First-principles data

1. A15 SnV₃, biaxially strained by +1% in the (001) plane: DFT (r2SCAN) volume 15.2 Å^3/atom [measured: unstrained SnV3 (Pm-3n): volume = 15.23 Å³/atom (diffraction)]
2. triclinic LuNa₃BrCl₅ (P1): PET-MAD-S 1.6 (machine-learned potential) (remark: without LO-TO splitting) highest-frequency Γ mode without LO–TO splitting 262 1/cm
3. tetragonal Rb₂O (dirubidium oxide) (P4₂/mnm): OFR2 volume 29.7 Å^3/atom [measured: Rb2O (Fm-3m): volume = 25.52 Å³/atom (diffraction)]
4. trigonal TaSi₄C₅ (P3m1): OFR2 enthalpy of formation -0.12 eV per atom
5. orthorhombic Ta₅Ge (Cmmm): DFT (PBEsol) volume 17.1 Å^3/atom
6. tetragonal AlScCu₂Se₄ (I4̄2m): PET-OMat-S (machine-learned potential) (remark: without LO-TO splitting) highest-frequency Γ mode without LO–TO splitting 336 1/cm
7. triclinic SeS (selenium monosulfide) (P1), biaxially strained by +3% in the (010) plane: r2SCAN+rVV10 (remark: doubtful: it relaxed to a cell whose proportions differ from the given one's by over 8%) energy relative to the unstrained structure 7.706 meV per atom, average in-plane stress (tensile positive) 1.626 GPa
8. triclinic Cd₃ZnSSe₂Te (P1): DFT (r2SCAN) orientationally averaged effective hole mass (harmonic average) 0.272 m₀, shear modulus (VRH average) 18.00 GPa, E_Hill 48.54 GPa, maximum zone-centre vibrational frequency of the computational cell 275.0 1/cm, alloy formation enthalpy from the I4̄ parent compounds Zn₄SSe₂Te and Cd₄SSe₂Te 4.341 meV per atom, Poisson's ratio (Voigt–Reuss–Hill average) 0.348
9. rhombohedral BiAl₂LiO₆ (R3): WC volume 10.2 Å^3/atom
10. Cd2Zn2SSe3 (R3m): r2SCAN+D3(BJ)+SOC enthalpy of formation -0.77 eV per atom
11. AuIn3As2Te2 (P-4m2), at 2 GPa: HISS volume 29.3 Å^3/atom
12. L21 Ag₂LaIn: PET-OMAD-S (machine-learned potential) frequency of the lowest Γ-point optical mode (negative values denote imaginary frequencies) 72.04 1/cm